trigonal BiSbTe2 (P3m1), -1.2% equibiaxial strain in (0001) by PBE+D3(BJ) => average volume per atom 32.1 Å³/atom
FeCrSiGe (P21) by GGA-PBEsol => average volume per atom 11.9 Å³/atom
monoclinic ScBN2 (C2/m) by GGA-PBE => average volume per atom 9.5 Å³/atom
cubic mercury oxide (Hg2O) (Pn-3m) by rev-vdW-DF2 => average volume per atom 24.1 Å³/atom
trigonal hafnium titanium aluminum carbide (Hf3TiAl2C2) (P-3m1), +1.5% equibiaxial strain in (0001) by r2SCAN meta-GGA => average volume per atom 16.2 Å³/atom
monoclinic intermetallic Ni3Al4 (C2/m) by GGA-PBEsol => average volume per atom 14.0 Å³/atom
tetragonal tungsten molybdenum oxide (WMoO6) (P4/mmm) by PET-OMat-S (machine-learned potential) => average volume per atom 14.1 Å³/atom
hexagonal tin oxide (SnO2) (P6222) by GGA-PBEsol => average volume per atom 23.1 Å³/atom; vs measured: SnO2 (P42/mnm): volume = 11.92 Å³/atom (diffraction)